{"formula": "NbF4", "sg": "I4/mmm", "case": "+2% uniaxial strain along [100], other dimensions held", "xc": "r2SCAN+rVV10+SOC", "computed E_g [eV]": 0.0}
{"formula": "LaAu2Si2", "sg": "No. 139", "xc": "PBEsol", "enthalpy of formation [eV/atom]": -0.7}
{"formula": "In3Al2P3As2", "sg": "Imm2", "case": "-1% biaxial strain in the (001) plane", "xc": "PBEsol", "lowest optical-branch frequency at the BZ center (negative for an imaginary mode) [1/cm]": 44.05}
{"formula": "CaGa2SiN4", "sg": "No. 121", "xc": "PBEsol", "static ε_r": 12}
{"formula": "CsMgCuSe2", "sg": "Cmme", "xc": "PBEsol", "G_Hill [GPa]": 11.35, "polycrystalline Young's modulus (Hill) [GPa]": 29.11, "Poisson's ratio (Voigt–Reuss–Hill average)": 0.282, "polycrystalline longitudinal elastic wave velocity v_l [km s⁻¹]": 2.873, "polycrystalline transverse sound velocity [km s⁻¹]": 1.582}
{"formula": "Rb2Ag2SeTe", "sg": "P-6m2", "case": "-1% biaxial strain in the (10-10) plane", "xc": "HSE06", "average volume per atom [A^3/atom]": 32}
{"formula": "Na3In3SeS5", "sg": "No. 157", "case": "at 0.5 GPa", "xc": "PBEsol", "remark": "without LO-TO splitting", "maximum zone-center phonon frequency (no LO-TO splitting) [1/cm]": 277}
{"formula": "Mg3Zn2Ag3", "sg": "No. 189", "xc": "HSE06", "computed E_g [eV]": 0.0}
{"formula": "BaSrZr2O6", "sg": "No. 121", "xc": "G0W0+BSE", "binding energy of the first direct exciton [eV]": 0.498, "refractive index at λ = 589 nm from the Bethe–Salpeter equation": 2.192}
{"formula": "Ag8CuNi", "sg": "Cmmm", "case": "+3% biaxial strain in the (001) plane, other dimensions held", "xc": "PBEsol", "lowest optical-branch frequency at the BZ center (negative for an imaginary mode) [1/cm]": 57.04}
{"formula": "MgIrCuGa", "sg": "No. 216", "xc": "MACE-MPA-0 (machine-learned potential)", "average volume per atom [A^3/atom]": 14}
{"formula": "InGaAl2P3As", "sg": "No. 8", "xc": "PBEsol", "average high-frequency dielectric constant": 9.985, "n_avg (long-wavelength limit, mean over directions)": 3.160}
{"formula": "HfNbMo6", "sg": "No. 123", "xc": "PET-OMat-S (machine-learned potential)", "enthalpy of formation [eV/atom]": -0.1}
{"formula": "CaCu2As2", "sg": "No. 164", "xc": "r2SCAN", "DOS within ~0.2 eV of E_F [states/eV per atom]": 0.701}
{"formula": "K2AuBi", "sg": "No. 63", "xc": "LDA", "average volume per atom [A^3/atom]": 32}
{"formula": "NaPtO6I", "sg": "No. 149", "xc": "r2SCAN", "static ε_r": 7}
{"formula": "Ta2HfW3", "sg": "No. 65", "case": "on the lattice of Ta2NbW3", "xc": "HSE06", "DOS within ~0.2 eV of E_F [states/eV per atom]": 0.765}
{"formula": "SrAgO2", "sg": "No. 123", "case": "+0.8% uniaxial strain along [001]", "xc": "HISS", "lowest optical-branch frequency at the BZ center (negative for an imaginary mode) [1/cm]": 107.2}
{"formula": "ScIr2Pb", "sg": "No. 225", "xc": "PBEsol", "average volume per atom [A^3/atom]": 17}
{"formula": "ZrPtAg2", "sg": "Cmcm", "xc": "PBEsol", "remark": "without LO-TO splitting", "maximum zone-center phonon frequency (no LO-TO splitting) [1/cm]": 207}
{"formula": "KCsMg2As2", "sg": "P4mm", "xc": "M06-HF", "computed E_g [eV]": 5.5}
{"formula": "Ag2CuSiTe4", "sg": "No. 121", "case": "+2% uniaxial strain along [001]", "xc": "HSE06", "DOS within ~0.2 eV of E_F [states/eV per atom]": 0.399, "elastic strain energy [meV/atom]": 1.042, "tension-positive uniaxial stress [GPa]": 0.632}
{"formula": "CaMg5As4", "sg": "No. 164", "case": "-1.5% biaxial strain in the (10-10) plane", "xc": "HSE12", "lowest optical-branch frequency at the BZ center (negative for an imaginary mode) [1/cm]": 65.25}
{"formula": "beta-HgS", "sg": "F-43m", "experiment": "volume = 25.05 Å³/atom (diffraction)", "xc": "PBEsol", "average volume per atom [A^3/atom]": 25}
{"formula": "Sn4Ge7C", "sg": "No. 156", "xc": "PET-OMat-S (machine-learned potential)", "remark": "without LO-TO splitting", "maximum zone-center phonon frequency (no LO-TO splitting) [1/cm]": 524}
{"formula": "MoCo3", "sg": "No. 221", "experiment": "MoCo3 (P63/mmc): volume = 11.69 Å³/atom (diffraction)", "xc": "r2SCAN", "average volume per atom [A^3/atom]": 11}
{"formula": "MgCN2", "sg": "No. 166", "case": "at 4 GPa", "xc": "LDA", "computed minimum vertical band gap [eV]": 4.626}
{"formula": "Si2Ge3C", "sg": "No. 44", "case": "+1% biaxial strain in the (001) plane", "xc": "HSE06", "elastic strain energy [meV/atom]": 2.182, "⟨σ_∥⟩ (tension positive) [GPa]": 1.936}
{"formula": "SrYF5", "sg": "No. 2", "xc": "PET-MAD-S 1.6 (machine-learned potential)", "bulk modulus B_0 [GPa]": 52}
{"formula": "GeP2", "sg": "No. 205", "case": "at 16 GPa", "xc": "MACE-MPA-0 (machine-learned potential)", "lowest optical-branch frequency at the BZ center (negative for an imaginary mode) [1/cm]": 103.5}
{"formula": "Zn7S5SeTe", "sg": "No. 160", "xc": "LDA", "DOS within ~0.4 eV of E_F [states/eV per atom]": 0.161}
{"formula": "CdHgS2", "sg": "No. 115", "case": "at 2 GPa", "xc": "M06-HF", "computed E_g [eV]": 5.8}